At the DFT-LDA level, SnMo3Se2Te6 (P3m1, no. 156) (remark: doubtful) shows a density of states within about 0.4 eV of the Fermi energy of 0.238 states/eV per atom.

At the r2SCAN meta-GGA level, SnSiGe2 (P3m1) (at 3 GPa) shows a (V − V_0)/V_0 of -4.050 %.

According to GGA-PBEsol, Sr2AuAg (P4/mmm, no. 123) has a θ_D^el of 179.1 K.

According to rMS-RPBEl, MgRh2Ga (Fm-3m, no. 225) has a density of states within about 0.2 eV of the Fermi energy of 0.282 states/eV per atom and an average v_F of 8.117 10⁵ m/s.

At the r2SCAN meta-GGA level, alpha-quartz GeO2 (P3121, no. 152) (-1.6% uniaxial strain along [1-100]) shows a lowest zone-center optical phonon frequency (negative if imaginary) of 121.5 cm-1, a ⟨ε_∞⟩ of 2.965 and a directionally averaged long-wavelength refractive index of 1.722. In the lab, unstrained GeO2 (P42/mnm) shows an electronic permittivity of 4.1 (in the basal plane). In the lab, unstrained GeO2 (quartz, P3121) shows a refractive index of 1.735.

According to PET-OMat-S (machine-learned potential), ordered CdS0.4Se0.6 (R3m, no. 160) (+1% biaxial strain in the (0001) plane, other dimensions held) has a lowest zone-center optical phonon frequency (negative if imaginary) of 26.09 cm-1.

According to MACE-MPA-0 (machine-learned potential), ScGaCO (P63mc) has a K_0 of 168 GPa.

According to PBEsol+D3(BJ), Sr2AuAs (R3m, no. 160) has an E_f of -0.8 eV per atom.

According to rVV10, Y4Sb2S3 (P-3m1, no. 164) has a computed band gap E_g of 0.0 eV.

At the r2SCAN meta-GGA level, LuPd (Cmcm, no. 63) shows a density of states within about 0.2 eV of the Fermi energy of 0.597 states/eV per atom and an average v_F of 5.572 10⁵ m/s.

At the DFT-LDA level, InPS4 (I-4, no. 82) (+0.5% uniaxial strain along [001]) shows a computed band gap E_g of 2.2 eV. Experimentally, unstrained InPS4 (I-4) has a band gap of 3.44 eV.

According to HSEsol, orthorhombic NiGe (Pnma, no. 62) (-1% uniaxial strain along [001]) has a computed band gap E_g of 0.0 eV.

At the PBEsol+DMFT level, TaNbAu (P4/nmm, no. 129) (on the lattice of TaNbPd) shows a maximum dynamically screened moment of a d shell in the paramagnetic state of 0.093 μ_B, a largest instantaneous d-shell moment m_inst of 1.713 μ_B and a quasiparticle mass enhancement factor m*/m_b of 1.031.

At the WC level, Li3NbO4 (Imm2, no. 44) (remark: doubtful) shows a hole eff. mass (directional harmonic avg.) of 3.402 m₀.

At the r2SCAN meta-GGA level, rocksalt InTe (-1.2% biaxial strain in the (111) plane) shows a unit cell dimension a of 6.206 angstrom, a calculated density of 6.740 g/cm3, a mean nearest-neighbour distance of 3.103 angstrom, a minimum distance from In to its nearest neighbors of 3.103 angstrom, a longest In bond length in the first coordination shell of 3.103 angstrom and a (111) out-of-plane strain of 1.268 %. Measurements on unstrained InTe (Fm-3m) find a = 6.154 Å. Measurements on unstrained InTe (I4/mcm) find a density of 6.29 g/cm³ (298 K).

According to PET-OMat-S (machine-learned potential), Ca2Mn2Rh2As3P (C2) has a mean atomic volume of 17 Å^3/atom.

At the HSE06 hybrid DFT level, AgScSnO4 (I-4, no. 82) shows a mean atomic volume of 18 Å^3/atom.

According to r2SCAN meta-GGA, In4AlGaN4Sb2 (P1, no. 1) has a calculated density of 6.464 g/cm3, a mean nearest-neighbour distance of 2.155 angstrom, a unit cell dimension a of 6.352 angstrom, a b of 6.353 angstrom, a c-axis length of 6.775 angstrom and an average distance from the N site to its 4 nearest neighbors of 2.109 angstrom.

At the PBEsol+SOC level, PtCu2 (P-3m1) shows a lowest zone-center optical phonon frequency (negative if imaginary) of 82.56 cm-1.

According to LDA (VWN), InGaPSb (P3m1) has a density of states within about 0.2 eV of the Fermi energy of 0.157 states/eV per atom and an average v_F of 3.294 10⁵ m/s.

According to r2SCAN-L, Ti2Si3C5 (P3m1, no. 156) (remark: doubtful) has a CBM effective mass of 1.73 m₀.

At the SevenNet-0 (machine-learned potential) level, MnPtCoNi5 (P4/mmm, no. 123) shows an E_f of 0.0 eV per atom.

According to GGA-PBEsol, Sr2NiSi3 (Pmm2) has a longitudinal wave speed c_L in a polycrystal of 5.679 km s⁻¹, an isotropic aggregate V_S of 3.361 km s⁻¹ and a θ_D^el of 398.2 K.

At the HSE06 hybrid DFT level, MnFe2In (Fm-3m) (remark: not the ground state) shows an E_f of 0.3 eV per atom.